Simulation summary

- tetragonal SrHfO₃: DFT-r2SCAN volume 13.6 Å³ per atom
- rhombohedral Mn₃Fe₂Co₂ intermetallic in R3m, ε_biax = +0.5% in the (0001) plane: DFT-HSE06 density of states within about 0.2 eV of the Fermi level 0.846 states/eV per atom, energy relative to the unstrained cell 1.165 meV/atom, mean in-plane stress, positive in tension 3.661 GPa
- CsCl-type MnPd: DFT-PBEsol (remark: not the ground state) volume 14.5 Å³ per atom; vs experiment: volume 15.63 Å³/atom (diffraction)
- rhombohedral Ca₂Pd₃As (calcium palladium arsenide) in R3̄m: DFT-PBEsol density of states within about 0.2 eV of the Fermi level 0.441 states/eV per atom
- tetragonal SnGeO₄ in I4̄: DFT-PBEsol (remark: doubtful: two programs disagree under PBEsol) Poisson's ratio (Hill average) 0.291
- hexagonal HgMgTe₂ (mercury magnesium telluride) in P6₃mc: PET-OMAD-S (machine-learned potential) formation energy -0.47 eV per atom
- tetragonal Ti₂RuNiBi₂ intermetallic in I4̄2d, ε_biax = +1.6% in the (001) plane: r2SCAN+SOC electron effective mass 0.99 electron masses
- rhombohedral Na₂LiAu₃C₆ (sodium lithium gold carbide) in R32: LAK volume 19.4 Å³ per atom
- orthorhombic AgC₆F₅ in Cmcm: r2SCAN+D3(BJ) electron effective mass 1.41 electron masses
- cubic Cs in Im3̄m: DFT-PBEsol bulk modulus 2 GPa; vs experiment: bulk modulus 2 GPa (298 K, isothermal)
- monoclinic Zn₂HgO₃ (zinc mercury oxide) in C2/m: MACE-MPA-0 (machine-learned potential) formation energy -0.94 eV per atom
- tetragonal Mn₅SeTe₄ in I4̄m2: TM (remark: not the ground state) magnetic moment 2.50 μB per atom